Simulation summary

1. MoSiC2 in P3m1, +4.5% biaxial strain in the (11-20) plane: optB86b-vdW electronic density of states near the Fermi level (within about 0.4 eV) 0.473 states/eV per atom
2. orthorhombic B8OsRh3 in #38: DFT (LDA) theoretical energy band gap 0.00 eV
3. Ti4Ir5Ni in P4/mmm: DFT-PBEsol (remark: doubtful) magnetization M 0.01 μB per atom
4. rhombohedral GaLaO3 in #167: DFT-PBEsol lattice constant a 5.526 Å, lattice parameter c 13.27 Å, density 7.283 g/cm3, mean NN distance 2.060 Å, minimum first-shell coordination distance d_min of La 2.397 Å, longest center-to-vertex distance in the La coordination polyhedron 2.397 Å; vs measured: a = 5.543, c = 13.433 Å (diffraction); GaLaO3 (perovskite, Pnma): density 7.208 g/cm³ (from unit-cell volume)
5. orthorhombic HfNb3O8 in #71, (001)-plane biaxial strain: -2.4%, cell clamped out of plane: DFT-PBEsol electronic density of states near the Fermi level (within about 0.4 eV) 0.472 states/eV per atom, energy difference ΔE with respect to the unstrained lattice 28.39 meV atom⁻¹, average in-plane stress (tensile positive) -16.76 GPa
6. Se2Zr, isolated sheet: PET-OMAD-S (machine-learned potential) (remark: without LO-TO splitting) ω_max(Γ) 256 cm⁻¹
7. antiperovskite CTi3Tl: DFT-PBE electronic density of states near the Fermi level (within about 0.2 eV) 0.833 states/eV per atom
8. rhombohedral Mg3O4Zn in #166: r2SCAN+D4 theoretical energy band gap 4.18 eV
9. CdBiO2Cl in P21/m, -0.5% uniaxial strain along [001]: PBE+D3(BJ) energy difference ΔE with respect to the unstrained lattice 0.115 meV atom⁻¹, applied uniaxial stress (σ > 0 for tension) -0.325 GPa
10. tetragonal O2Si in #139, at 3 gigapascals: HSE06@PBE theoretical energy band gap 7.18 eV; vs measured: O2Si (amorphous) at ambient pressure: band gap 8.9 eV (approximate)
11. cubic CdIn4O8Zn in #216, under uniaxial strain of +1.5% in the [001] direction: DFT-PBEsol (remark: doubtful) hole effective mass (harmonic mean over directions) 2.574 m0
12. tetragonal GaNi6Si in #123, under uniaxial strain of +2% in the [110] direction: SevenNet-l3i5 (machine-learned potential) energy difference ΔE with respect to the unstrained lattice 2.557 meV atom⁻¹, applied uniaxial stress (σ > 0 for tension) 3.565 GPa
13. rutile-type F2V, +1% equibiaxial strain in (001): MACE-MPA-0 (machine-learned potential) cell volume per atom 13.2 Å^3/atom; vs measured: unstrained F2V (P42/mnm): volume 12.44 Å³/atom (diffraction)
14. tetragonal Al2TaTi in #123: DFT-PBE (remark: without LO-TO splitting) ω_max(Γ) 304 cm⁻¹
15. rutile O2V: PET-OMat-S (machine-learned potential) (remark: doubtful: it relaxed to a cell whose proportions differ from the given one's by over 8%) cell volume per atom 10.3 Å^3/atom; vs measured: volume 9.77 Å³/atom (diffraction)
16. YIn2AlN4 in I4/mmm: DFT-PBE density 6.658 g/cm3, mean NN distance 2.162 Å, lattice constant a 4.732 Å, lattice parameter c 8.946 Å, average of the 2 shortest interatomic distances from the Al site 1.995 Å
17. trigonal Cd2Hg3Te6Zn in #156, P3m1 site ordering, fraction of unlike pairs = 20%: DFT (LDA) theoretical energy band gap 0.00 eV
18. rock-salt NTi: revPBE electronic density of states near the Fermi level (within about 0.2 eV) 0.406 states/eV per atom, average Fermi velocity 7.284 10⁵ m/s
19. trigonal La2LuO6Y in #156: DFT-PBEsol bulk modulus B_0 140 GPa
20. trigonal Se4TaW in #164, under uniaxial strain of +1.6% in the [1-100] direction: PBE+D3(BJ) cell volume per atom 20.8 Å^3/atom
21. tetragonal Al2LuO6Y in #121, in the unit cell of LaLuAl2O6: WC theoretical energy band gap 3.67 eV
22. rhombohedral Ca3Gd2Mg3 in #166, -1.2% equibiaxial strain in (0001): DFT-PBEsol theoretical energy band gap 0.00 eV
23. c-Si: revPBE theoretical smallest valence-to-conduction band gap at the same k-point 2.559 eV; vs measured: smallest direct gap 3.4 eV (300 K)
24. hexagonal CuGaSe2 in #194, -1.5% equibiaxial strain in (0001): DFT-PBE (remark: doubtful) electronic density of states near the Fermi level (within about 0.2 eV) 0.059 states/eV per atom
25. tetragonal C2HfO8Ti in #119, at 1.5 gigapascals: DFT-PBEsol lattice constant a 6.275 Å, lattice parameter c 5.324 Å, density 5.995 g/cm3, mean NN distance 1.508 Å, average of the 8 shortest interatomic distances from the Ti site 2.073 Å
26. orthorhombic Al8NbTa2Ti in #44: DFT-PBEsol cell volume per atom 15.8 Å^3/atom
27. trigonal Mo3S3Se5W in #156: PET-OMat-S+D3(BJ) (machine-learned potential) cell volume per atom 18.9 Å^3/atom
28. trigonal Hf2Se8TiZr in #164, (0001)-plane biaxial strain: +2.4%, cell clamped out of plane: r2SCAN+D3(BJ) energy difference ΔE with respect to the unstrained lattice 12.07 meV atom⁻¹, average in-plane stress (tensile positive) 3.252 GPa
29. orthorhombic AgFe in #65: DFT-PBEsol density 9.518 g/cm3, mean NN distance 2.614 Å, lattice constant a 3.046 Å, lattice parameter b 4.249 Å, lattice parameter c 4.413 Å, average of the 14 shortest interatomic distances from the Fe site 2.823 Å
30. rhombohedral AlBi2O6Sc in #146: SevenNet-l3i5 (machine-learned potential) Voigt–Reuss–Hill shear modulus 49.94 GPa, VRH Young's modulus 133.8 GPa, c11 239.1 GPa, c12 133.2 GPa, c13 99.38 GPa, c33 156.8 GPa
31. FeB-type YPt in Pnma: rSCAN electronic density of states near the Fermi level (within about 0.2 eV) 0.578 states/eV per atom
32. chalcopyrite CuInSe2, +1.5% equibiaxial strain in (001): DFT-PBEsol cell volume per atom 24.3 Å^3/atom; vs measured: unstrained CuInSe2 (I-42d): volume 24.24 Å³/atom (diffraction)